Computed values

* SnSSe (I4_1md, No. 109), +0.5% uniaxial strain along [110]: MGGAC computed band gap 1.53 eV [measured: SnSSe (alloy, P-3m1): band gap 1.59 eV (nanostructure, diffuse reflectance)]
* MgBeCu2F8 (P-1, No. 2): WC computed band gap 0.43 eV
* TiMoVCrC2 (P4mm): HSE computed band gap 0.00 eV
* W5Ti3 (P-4m2, No. 115): HSE computed band gap 0.00 eV